First-principles data

Q: What does hybrid DFT (HSE06) give for monoclinic Al6BeO10 in P21/c?
A: The unit-cell parameter a is 8.906 Å, the b-axis lattice constant is 13.803 Å and the cell length c is 9.540 Å.

Experiment gives Mn7SiO12 (I41/acd) a = 9.427, c = 18.695 Å (diffraction).
Q: What does PBE+U give for braunite Mn7SiO12?
A: The unit-cell parameter a is 9.604 Å and the cell length c is 19.027 Å.